Computed values

We ran DFT (PBEsol) on magnesium chromate (space group Cmcm, No. 63) and found that its shear modulus (Hill average) is 44.04 GPa, its Young's modulus (Hill average) is 108.5 GPa, its Poisson's ratio (Hill average) is 0.231, its longitudinal speed of sound in a polycrystal is 6.263 km/s and its transverse speed of sound in a polycrystal is 3.703 km/s.

When Au2Sr (space group Fd-3m, No. 227) is calculated with r2SCAN meta-GGA, the volume is 23 Å³/atom. In the lab, Au2Sr (Imma) shows a volume of 24.15 Å³/atom (diffraction).

When InGa2AlSb2As2 (space group Cm) (-3% uniaxial strain along [001]) is calculated with HSE06 hybrid DFT, the lowest optical phonon at the zone centre (negative if imaginary) is 50.05 cm⁻¹.

When HfSc2ZnO6 (space group R-3, No. 148) is calculated with GW (G0W0 from PBEsol), the theoretical smallest direct gap is 6.671 eV.

We ran WC on Ga3PSb2 (space group P3m1, No. 156) (at 2 GPa) and found that its theoretical band gap is 0.0 eV.

We ran DSH on Li5PS (space group P4/mmm, No. 123) (+1.6% uniaxial strain along [001]) and found that its theoretical band gap is 2.5 eV.

We ran HSE06 hybrid DFT on TiGe2O6 (space group P-31m) and found that its theoretical band gap is 3.8 eV.

When Ti2CSi (space group Pmc21) is calculated with DFT (PBEsol), the volume is 12 Å³/atom.

When Al5Ag3 (space group P2/m, No. 10) is calculated with r2SCAN meta-GGA, the volume is 16 Å³/atom.

When InPtZr (space group P63/mmc, No. 194) is calculated with DFT (PBEsol), the bulk modulus is 149 GPa.

We ran HSE06 hybrid DFT on Pd2RuMg (space group P4/mmm, No. 123) (remark: without LO-TO splitting) and found that its top optical phonon is 295 cm-1.

When Al2InScN4 (space group R-3m, No. 166) is calculated with SCAN, the theoretical band gap is 1.9 eV.

We ran OFR2 on Ca2PdIn (space group P4/mmm) and found that its density of states within about 0.2 eV of the Fermi level is 0.465 states/eV per atom and its mean Fermi velocity is 6.777 10⁵ m/s.

We ran SG4 on Pt2SSe (space group P-4m2, No. 115) (-2% uniaxial strain along [110]) (remark: without LO-TO splitting) and found that its top optical phonon is 434 cm-1.

When MgGeP2O8 (space group C2/m) (+2% uniaxial strain along [001], other dimensions held) is calculated with r2SCAN-L, the energy relative to the unstrained cell is 1.221 meV/atom and the uniaxial stress, positive in tension is 2.495 GPa.

We ran HSE06+D3(BJ) on Pt2ZrS3Se3 (space group P3m1, No. 156) and found that its theoretical band gap is 0.3 eV.